DFT results

| compound | symmetry | case | measured | method | remark | highest Γ-point phonon frequency [cm⁻¹] |
|---|---|---|---|---|---|---|
| BaGa2ZrO6 | P4/mmm | - | - | PET-OMat-S (machine-learned potential) | without LO-TO splitting | 758 |
| CrMo$_7$N$_8$ | P3m1 | - | - | PET-OMat-S (machine-learned potential) | without LO-TO splitting | 627 |
| ordered GaP$_{0.5}$As$_{0.5}$ | P3m1 | - | - | GFN1-xTB (tight binding) | without LO-TO splitting | 301 |
| ordered Ge$_{0.75}$Si$_{0.25}$ | C2/m | - | - | Tersoff (force field) | without LO-TO splitting | 490 |
| CdZnO2 | P3m1 | +2.4% biaxial strain in the (0001) plane | - | DFT (PBEsol) | without LO-TO splitting | 514 |
| B4 MgO | - | pressure: 6 GPa | MgO (rocksalt, Fm-3m) at ambient pressure: highest zone-centre phonon = 396 cm⁻¹ (single crystal, 300 K, infrared spectroscopic ellipsometry) | DFT (PBEsol) | without LO-TO splitting | 568 |
| ordered Cs$_{0.5}$K$_{0.5}$Br$_{0.5}$I$_{0.5}$ | P4mm | (100) in-plane biaxial strain of -2% | - | DFT (PBEsol) | without LO-TO splitting | 97 |
| CuAu-type In$_{0.5}$Ga$_{0.5}$P | - | uniaxial strain ∥ [110]: +1.5%, transverse dimensions constant | unstrained In0.5Ga0.5P (alloy, F-43m): highest zone-centre phonon = 372 cm⁻¹ (infrared transmission) | GFN1-xTB (tight binding) | without LO-TO splitting | 328 |
| W$_4$N$_3$ | I4/mmm | - | - | PET-OMAD-S (machine-learned potential) | without LO-TO splitting | 639 |
| Sn$_2$CO$_2$ | - | 2D slab, under an in-plane biaxial strain of +1.5% | - | WC | without LO-TO splitting | 664 |
| rutile GeO$_2$ | P4$_2$/mnm | uniaxial strain ∥ [110]: +1.5%, transverse dimensions constant | unstrained GeO2 (rutile, P42/mnm): highest zone-centre phonon = 870 cm⁻¹ (single crystal, nonpolarized backscattering Raman) | rigid-ion Morse (force field) | without LO-TO splitting | 955 |
| InGa$_2$As$_2$Sb | Imm2 | under biaxial strain of +2% in the (001) plane, other dimensions fixed | - | PET-OMat-S (machine-learned potential) | without LO-TO splitting | 226 |
| ordered GeSe$_{0.5}$Te$_{0.5}$ | P4/mmm | pressure: 2 GPa | - | DFT-LDA | without LO-TO splitting | 116 |
| Li2TlAl | Fm-3m | - | - | DFT (PBE) | without LO-TO splitting | 311 |
| HfCrN$_2$ | P3m1 | - | - | PET-OMat-S (machine-learned potential) | without LO-TO splitting | 574 |
| TiNi$_5$ | F$\bar{4}$3m | - | - | MACE-MPA-0 (machine-learned potential) | without LO-TO splitting | 395 |
| InB2N3 | Amm2 | - | - | rVV10 | without LO-TO splitting | 1388 |
| ordered In$_{0.25}$Ga$_{0.75}$Se$_{0.25}$S$_{0.75}$ | P3m1 | (0001) in-plane biaxial strain of -0.8% | - | PBE+D3(BJ) | without LO-TO splitting | 343 |
| KAg$_2$Cl$_3$ | Immm | - | - | r2SCAN meta-GGA | without LO-TO splitting | 223 |
| Cd$_2$NbC$_2$ | Imm2 | - | - | DFT (PBEsol) | without LO-TO splitting | 677 |
| cubic BaZrO$_3$ | Pm$\bar{3}$m | pressure: 5 GPa | BaZrO3 (cubic perovskite, Pm-3m) at ambient pressure: highest zone-centre phonon = 516 cm⁻¹ (single crystal, infrared reflectivity with Kramers-Kronig analysis) | DFT (PBE) | without LO-TO splitting | 515 |
| ZnAl$_2$Se$_4$ | I$\bar{4}$ | -3% [001] uniaxial strain | - | DFT-LDA | without LO-TO splitting | 378 |
| SnCSi | P3m1 | - | - | PET-MAD-S 1.6 (machine-learned potential) | without LO-TO splitting | 738 |
| AlVO$_3$ | Pm$\bar{3}$m | - | - | PET-OMat-S (machine-learned potential) | without LO-TO splitting | 843 |